{"formula": "Mg4Pd3In", "sg": "No. 123", "case": "-1.2% uniaxial strain along [001]", "xc": "GGA-PBEsol", "V/N [Å³/atom]": 16.9}
{"formula": "Ni", "sg": "Fm-3m", "case": "+1% biaxial strain in the (110) plane", "xc": "GGA-PBEsol", "V/N [Å³/atom]": 10.5, "observed": "unstrained Ni (Fm-3m): volume = 10.94 Å³/atom (diffraction)"}
{"formula": "ordered Hf0.75Ti0.25P", "sg": "No. 187", "case": "P-6m2 order with 0% unlike pairs", "xc": "GGA-PBEsol", "V/N [Å³/atom]": 16.9}
{"formula": "americium trichloride", "sg": "No. 176", "xc": "MS0", "V/N [Å³/atom]": 25.1, "observed": "volume = 24.86 Å³/atom (diffraction)"}
{"formula": "silver aluminum diselenide", "sg": "No. 115", "case": "+1.5% biaxial strain in the (001) plane", "xc": "HSE", "V/N [Å³/atom]": 25.0, "observed": "unstrained AgAlSe2 (I-42d): volume = 23.83 Å³/atom (diffraction)"}
{"formula": "NbPt3S3Se5", "sg": "No. 156", "case": "+1.5% uniaxial strain along [0001]", "xc": "r2SCAN+D3(BJ)", "V/N [Å³/atom]": 21.0}
{"formula": "BAl6P2As5", "sg": "No. 44", "xc": "GGA-PBEsol", "V/N [Å³/atom]": 20.8}
{"formula": "U2CoS5", "sg": "No. 15", "case": "+4.5% biaxial strain in the (001) plane", "xc": "GGA-PBEsol", "V/N [Å³/atom]": 18.4}
{"formula": "CaPdMn", "sg": "No. 74", "xc": "GGA-PBEsol", "remark": "not the ground state", "V/N [Å³/atom]": 18.5}
{"formula": "MgCrMn2B4", "sg": "No. 47", "xc": "rVV10", "V/N [Å³/atom]": 9.1}
{"formula": "Ba2YAgO4", "sg": "P4/mmm", "xc": "HSE", "V/N [Å³/atom]": 20.1}
{"formula": "double perovskite barium manganese tungstate", "xc": "vdW-DF-cx", "remark": "not the ground state", "V/N [Å³/atom]": 13.8}
{"formula": "Sr2PtZn", "sg": "No. 160", "xc": "HSE", "V/N [Å³/atom]": 33.7}
{"formula": "In4SiC4", "sg": "No. 186", "xc": "r²SCAN", "V/N [Å³/atom]": 15.6}
{"formula": "Li3CoC4", "sg": "Immm", "xc": "HSEsol", "V/N [Å³/atom]": 9.8}
{"formula": "Sc2Rh4Au2B", "sg": "No. 139", "xc": "GGA-PBEsol", "V/N [Å³/atom]": 14.6}
{"formula": "Co2In3MnS8", "sg": "No. 166", "xc": "SevenNet-l3i5 (machine-learned potential)", "V/N [Å³/atom]": 20.4}
{"formula": "PdPtSi2", "sg": "P4mm", "case": "+1% uniaxial strain along [100]", "xc": "GGA-PBEsol", "V/N [Å³/atom]": 14.2}
{"formula": "LiNbRhTl", "sg": "F-43m", "xc": "PET-OMat-S+D3(BJ) (machine-learned potential)", "V/N [Å³/atom]": 15.8}
{"formula": "SrCa4MgS6", "sg": "C2/m", "xc": "GGA-PBEsol", "V/N [Å³/atom]": 22.3}
{"formula": "Mn2Hg3Se2Te3", "sg": "No. 12", "xc": "r²SCAN", "V/N [Å³/atom]": 26.1}
{"formula": "Ga2Al4P3Sb3", "sg": "No. 115", "case": "-1.2% biaxial strain in the (001) plane", "xc": "GGA-PBEsol", "V/N [Å³/atom]": 24.1}
{"formula": "Hf3Zr3NiSb2", "sg": "No. 189", "xc": "r²SCAN", "V/N [Å³/atom]": 20.9}
{"formula": "Cd4S2SeTe", "sg": "No. 156", "xc": "LDA", "V/N [Å³/atom]": 27.3}